Compound  Symmetry  System  Method  Remark  Result  experiment
tetragonal FeBiO3(201) surface  -  -  r2SCAN+U  -  specific surface energy 0.89 J/m2  -
LiLa2FeO6  R-3  (0001) surface  r2SCAN  -  ionization potential (IP) 4.88 eV  -
orthorhombic LiRb2Sb  Cmcm  -  HSE06  -  calculated direct band gap 1.56 eV  -
orthorhombic VTiP(112) surface  Pnma  -  r2SCAN+rVV10  -  specific surface energy 2.61 J/m2  -
orthorhombic Ti2HfC  Cmmm  -  r2SCAN  -  shear modulus μ 77 GPa; Young's modulus (Y) 194 GPa  -
K4MnF6  R-3c  -  the RPA on the spins' coupling (on r2SCAN+U's orbitals)  too small to rank the orders  RPA energy gain of ferromagnetic over antiparallel alignment 0.0 meV per magnetic atom  -
pyrochlore In2Mn2O7  -  transition: Curie  HSE06 fit to orders  -  mean-field Curie temperature from HSE06 energy mapping 179 K; Curie–Weiss temperature Θ_CW from a spin-model fit to HSE06 energies of magnetic orders 179 K; magnon band width W_mag (HSE06 fit to spin configurations) 41 meV; spin-wave stiffness constant from a fit to HSE06 energies of magnetic configurations 64 meV Å²  Curie-Weiss temperature 155 K
cubic CoV  Pm-3m  -  r2SCAN  -  formation energy per atom -0.15 eV atom⁻¹  -
tetragonal MnAgCs2Cl6  I4/mmm  -  HSE06  -  calculated direct band gap 1.41 eV; calculated density 3.64 g cm⁻³; ΔE vs. competing phases 0 meV atom⁻¹  -
hexagonal GaFe3Si2  P6/mmm  -  r2SCAN  -  calculated density 6.01 g cm⁻³; ΔE vs. competing phases 15 meV atom⁻¹; cohesive energy 4.57 eV atom⁻¹; total DOS at the Fermi energy 0.26 per eV per atom  -
monoclinic MnCuTeO6  Pc  -  HSE06  -  calculated direct band gap 1.53 eV  -
Sm4HgS2  Cmcm  -  r2SCAN+rVV10  -  calculated density 7.82 g cm⁻³; ΔE vs. competing phases 8 meV atom⁻¹; total DOS at the Fermi energy 0.59 per eV per atom  -